Compound	Symmetry	Case	expt.	Theory	Remark	Result
rhombohedral Bi2S2Te	R3m, rhombohedral	Ti substitutional on Bi (next to 3 S and 3 Te), on 1 of 14 sublattice sites	-	HSE06+D3(BJ)	doubtful: the result may have an error that comes from the set-up or the analysis	calculated largest energy gap near the Fermi level 0.691 eV
stannite Cu2ZnSnS4	-	As substitutional on Cu, on 1 of 10 sublattice sites	-	r2SCAN+D3(BJ)+SOC	-	calculated largest energy gap near the Fermi level 0.446 eV; calculated energy gap between occupied and unoccupied states 0.446 eV
trigonal Ba2H2O2ClI	P3m1, trigonal	Se substitutional on Cl, on 1 of 4 sublattice sites	-	DD-PBE0	-	calculated largest energy gap near the Fermi level 4.172 eV; net spin magnetic moment per cell 1 μ_B; largest local magnetic moment (spin contribution) 0.526 μ_B
ε-InSe	P-6m2	-	band gap 1.31 eV (4 K, near-band-edge photoluminescence peak)	HSE06+D3(BJ)	-	calculated largest energy gap near the Fermi level 1.143 eV; calculated energy gap between occupied and unoccupied states 1.143 eV
tetragonal MoPO5	P4/n, tetragonal	-	-	HSE06@PBE	doubtful	calculated largest energy gap near the Fermi level 2.377 eV
chalcopyrite MgGeP2	-	Zr substitutional on Mg, on 1 of 10 sublattice sites	undoped MgGeP2 (sphalerite, F-43m): band gap 2.0 eV	GW (G0W0@r2SCAN)	-	calculated largest energy gap near the Fermi level 1.193 eV; calculated energy gap between occupied and unoccupied states 0.209 eV
monoclinic RbLiCdS2	C2/m, monoclinic	neutral S-site vacancy (5-fold site), 30-site supercell	-	HSE06 hybrid DFT	-	calculated largest energy gap near the Fermi level 2.112 eV; calculated energy gap between occupied and unoccupied states 2.112 eV
Hg3Te2Cl2	I213	-	band gap 3.0 eV	DD-RSH-CAM	-	calculated largest energy gap near the Fermi level 3.397 eV; calculated energy gap between occupied and unoccupied states 3.397 eV
Bi4Sb2SeTe8	-	two-dimensional crystal	-	HSE06 hybrid DFT	-	calculated largest energy gap near the Fermi level 1.135 eV; calculated energy gap between occupied and unoccupied states 1.135 eV
cubic RaHfO3	Pm-3m, cubic	-	-	B3PW91	-	calculated largest energy gap near the Fermi level 5.452 eV; calculated energy gap between occupied and unoccupied states 5.452 eV
tetragonal NiC4N6	P4_2/mnm, tetragonal	-	NiC4N6 (Pnnm): ordered moment 2.21 μB (for Ni, neutron powder diffraction)	DD-PBE0	-	calculated largest energy gap near the Fermi level 5.618 eV; calculated energy gap between occupied and unoccupied states 5.618 eV; largest local magnetic moment (spin contribution) 1.733 μ_B
K2NiF4-type Ca2SiO4	I4/mmm	Se substituting for O (next to 2 Si), 1 in 20	-	r2SCAN meta-GGA	-	calculated largest energy gap near the Fermi level 4.512 eV; calculated energy gap between occupied and unoccupied states 4.512 eV